When VBiSbO₆ (space group C2/c) is calculated with r2SCAN+U and HSE06, the electronic permittivity is 5.28, the refractive index is 2.30, the birefringence is 0.125, the reflectance below the gap is 0.155, the electronic polarisability is 16.3 Å³ per formula unit and the highest polar longitudinal frequency is 747 cm-1.

We ran HSE06 on Li₂O (space group Pnma) and found that its electronic permittivity is 2.84, its refractive index is 1.69, its birefringence is 0.009, its reflectance below the gap is 0.065 and its electronic polarisability is 2.06 Å³ per formula unit. When Li2O (Fm-3m) is measured, the electronic permittivity is 2.68 (infrared reflectivity) and the refractive index is 1.644 (at 589 nm, handbook value).

We ran r2SCAN on Ag₃AsS₄ (space group I4̄2m) (remark: has imaginary modes) and found that its electronic permittivity is 8.03, its refractive index is 2.83, its birefringence is 0.052, its reflectance below the gap is 0.229, its electronic polarisability is 30.4 Å³ per formula unit and its highest polar longitudinal frequency is 381 cm-1.

When H-type La₂Si₂O₇ is calculated with HSE06, the electronic permittivity is 3.29, the refractive index is 1.81, the birefringence is 0.034, the reflectance below the gap is 0.084 and the electronic polarisability is 15.1 Å³ per formula unit. Measurements on La2Si2O7 (phase not stated) find a refractive index of 1.752 (at 589 nm, least principal value).

We ran HSE06 on SnS (space group Cmc2₁) and found that its electronic permittivity is 11.5, its refractive index is 3.39, its birefringence is 0.148, its reflectance below the gap is 0.296 and its electronic polarisability is 9.16 Å³ per formula unit. Experimentally, SnS (Pnma) has an electronic permittivity of 14 (single crystal, along c, 300 K, oscillator fit to polarised far-infrared reflectivity). Experimentally, SnS (orthorhombic) has a refractive index of 3.6 (single crystal, infrared, extrapolated to zero wavelength, excluding lattice and free-carrier parts, infrared reflection).

When Cd₂CaP₂ (space group P3̄m1) is calculated with HSE06, the electronic permittivity is 9.36, the refractive index is 3.06, the birefringence is 0.040, the reflectance below the gap is 0.257 and the electronic polarisability is 19.7 Å³ per formula unit.

When Mg₂Ag₃F₇ (space group I4/mmm) is calculated with r2SCAN, the electronic permittivity is 2.72, the ionic permittivity is 13.5, the refractive index is 1.65, the birefringence is 0.016, the reflectance below the gap is 0.060 and the electronic polarisability is 13.2 Å³ per formula unit.

We ran HSE06 on Sb₂TeS₂ (space group R3m) and found that its electronic permittivity is 18.8, its refractive index is 4.34, its birefringence is 1.319, its reflectance below the gap is 0.391 and its electronic polarisability is 27.4 Å³ per formula unit.

When RbTlO2 (space group R-3m) is calculated with HSE06, the electronic permittivity is 4.37, the refractive index is 2.09, the birefringence is 0.306, the reflectance below the gap is 0.124 and the electronic polarisability is 8.50 Å³ per formula unit.

We ran HSE06 on Nd2O3 (space group Ia-3) and found that its electronic permittivity is 3.72, its refractive index is 1.93, its birefringence is 0.000, its reflectance below the gap is 0.101 and its electronic polarisability is 9.82 Å³ per formula unit. Experimentally, it has a refractive index of 1.92 (cubic, at 589 nm).

We ran HSE06 on cubic antiperovskite Ca₃PN and found that its electronic permittivity is 6.93, its refractive index is 2.63, its birefringence is 0.000, its reflectance below the gap is 0.202 and its electronic polarisability is 16.5 Å³ per formula unit.

When CrCoO₄ (space group Cmcm) is calculated with HSE06, the electronic permittivity is 4.60, the refractive index is 2.15, the birefringence is 0.206, the reflectance below the gap is 0.133 and the electronic polarisability is 9.29 Å³ per formula unit.

We ran HSE06 on β-PtO₂ and found that its electronic permittivity is 8.59, its refractive index is 2.93, its birefringence is 0.171, its reflectance below the gap is 0.241 and its electronic polarisability is 5.50 Å³ per formula unit.

When Ag(BF4)3 (space group R3c) is calculated with HSE06, the electronic permittivity is 2.89, the refractive index is 1.70, the birefringence is 0.028, the reflectance below the gap is 0.067 and the electronic polarisability is 19.6 Å³ per formula unit.

When MnSb₄S₇ (space group C2/m) is calculated with r2SCAN+rVV10 and PBEsol+U (remark: has imaginary modes), the electronic permittivity is 15.0, the refractive index is 3.87, the birefringence is 1.220, the reflectance below the gap is 0.348, the electronic polarisability is 55.7 Å³ per formula unit and the highest polar longitudinal frequency is 331 cm-1.

When VInO₄-V is calculated with HSE06, the electronic permittivity is 5.47, the refractive index is 2.34, the birefringence is 0.163, the reflectance below the gap is 0.161 and the electronic polarisability is 9.41 Å³ per formula unit.